BiVO4 (Pbcn): theory against experiment

Volume
- calculated, HSE06: 13.44 Å³/atom
- calculated, r²SCAN+D3(BJ): 13.12 Å³/atom
- calculated, PET-OMat-S (machine-learned potential): 13.78 Å³/atom
- calculated, PBE: 13.78 Å³/atom
- calculated, PBEsol: 13.11 Å³/atom
- calculated, r2SCAN: 13.3 Å³/atom
- calculated, r²SCAN+rVV10: 13.09 Å³/atom
- calculated, the RPA on the volume (on r²SCAN's orbitals): 13.42 Å³/atom
- calculated, MACE-MPA-0 (machine-learned potential): 13.74 Å³/atom
- calculated, r²SCAN+U: 13.31 Å³/atom
- expt.: 13.51 Å³/atom (diffraction)
- expt.: 13.44 Å³/atom (diffraction)
- expt.: 13.46 Å³/atom (diffraction)

Density
- calculated, HSE06: 6.671 g/cm³
- calculated, r²SCAN+rVV10: 6.85 g/cm³
- calculated, r2SCAN: 6.74 g/cm³
- calculated, r²SCAN+U: 6.74 g/cm³
- calculated, PBE: 6.506 g/cm³
- expt.: 6.57 g/cm³ (pucherite, calculated from X-ray cell)